DFT results

tungstic oxide (space group Pm-3m, cubic) by MACE-MPA-0 (machine-learned potential) → V/N 14.4 Å3/atom [experimental value: WO3 (P21/c): volume = 13.24 Å³/atom (diffraction)]
K$_{3}$NdP$_{2}$O$_{8}$ (space group P2$_{1}$/m, monoclinic), neutral O monovacancy (site 6 of 6), 28-atom simulation cell, with respect to the elemental phases by PBEsol → formation energy 4.60 eV